DFT results

DFT-HSE06 gives 2H-aluminum nitride a volume of 10.4 Å³/atom. In the lab, it shows a volume of 10.43 Å³/atom (diffraction).

r²SCAN+rVV10 predicts that a (101) slab of YBO3 (yttrium borate) in Pnma, orthorhombic has a surface energy of 0.98 J/m2.

DFT-r2SCAN gives In5SnSb3Te in P1 a calculated band gap of 0.00 eV.

DFT (LDA) gives Ta3Ge in P42/n a net moment of 0.00 μB/atom.

DFT-HSE06 gives Ba3SiO5 in I4/mcm a net moment of 0.00 μB/atom.

DFT-r2SCAN predicts that the (20-3) surface of Fe6GaAl5 in C2/m has a surface energy of 1.87 J/m2.

r²SCAN+rVV10 gives Ag2Al2Te3S in C2 a calculated least direct gap of 1.70 eV.

DFT-r2SCAN predicts that wurtzite ZnO in P63mc (temperature: 300, carriers: electrons, doping: 19) has a mobility of electrons at 300 K by AMSET along the second-best axis of 373 cm²/(V s), a share of polar phonons in the pure crystal's scattering of electrons at 300 K of 67 %, a rate at which polar phonons scatter electrons in the pure crystal at 300 K of 15.7 per ps, a mobility with 10¹⁹ electrons per cm³ at 300 K by AMSET of 213 cm²/(V s), a conductivity with 10¹⁹ electrons per cm³ at 300 K by AMSET of 341 S/cm and a peak power factor with electrons at 300 K by AMSET along the best axis of 3.7 μW/(cm K²).